Calculated properties

Calculations on SnSi4CGe4 [I-4m2] (+2.25% shear strain between [110] and [001]) with TM yield a theoretical bandgap of 0.0 eV. With HSE, we obtain for a 2D sheet of MgSnSSe (in-plane strain: +1.5%, biaxial) a theoretical bandgap of 2.0 eV. Calculations on BiCuS$_{2}$ [I-42d, tetragonal] with BEEF-vdW yield a theoretical bandgap of 0.4 eV. Experiment gives BiCuS2 (Pnma) a band gap of 1.65 eV. With HSE, we obtain for MnHf$_{2}$ [I4/mmm, tetragonal] a theoretical bandgap of 0.0 eV. Calculations on BaRh3Zn2 [P6/mmm] (-3.6% biaxial strain in the (0001) plane) with LDA yield a theoretical bandgap of 0.0 eV. Calculations on cubic perovskite potassium niobate (4 GPa) with HSE yield a theoretical bandgap of 2.9 eV. Calculations on ordered MnAu$_{5}$Al$_{0.5}$In$_{0.5}$ [I4/mmm, tetragonal] (opposite spins on successive (101) layers) with GGA-PBEsol yield a theoretical bandgap of 0.0 eV. With r²SCAN, we obtain for Pt$_{8}$Ti [I4/mmm, tetragonal] (uniaxial strain ε = -3% along [110]) a theoretical bandgap of 0.0 eV. Calculations on Ga$_{4}$PbBaO$_{8}$ [Pm, monoclinic] (lattice fixed to that of BaPbAl$_{4}$O$_{8}$) with LAK yield a theoretical bandgap of 3.8 eV. Calculations on PbZrO$_{3}$ (lead zirconate) [P2$_{1}$/m, monoclinic] (uniaxial strain ε = -2.4% along [010]) with HSE yield a theoretical bandgap of 3.8 eV. Calculations on TiPbSe$_{3}$ [Pm-3m, cubic] with r²SCAN yield a theoretical bandgap of 0.0 eV. With GGA-PBEsol, we obtain for ordered Mg$_{0.25}$Cd$_{0.75}$S [R-3m, rhombohedral] a theoretical bandgap of 0.6 eV. With r²SCAN, we obtain for ordered GeS$_{0.6}$Te$_{0.4}$ [Immm, orthorhombic] a theoretical bandgap of 0.0 eV. With r²SCAN, we obtain for ordered Al$_{0.25}$Ga$_{0.75}$P [P3m1, trigonal] a theoretical bandgap of 1.8 eV. With rev-vdW-DF2, we obtain for tetradymite-type Sb$_{2}$SeTe$_{2}$ (biaxially strained by -2% in the (11-20) plane) a theoretical bandgap of 0.0 eV. Experimentally, unstrained Sb2SeTe2 (R-3m) has a band gap of 0.34 eV (296 K, optical transmission). With HSE, we obtain for Y4SeTe5 [C2/m] (+2.4% biaxial strain in the (010) plane, other dimensions held) a theoretical bandgap of 0.5 eV.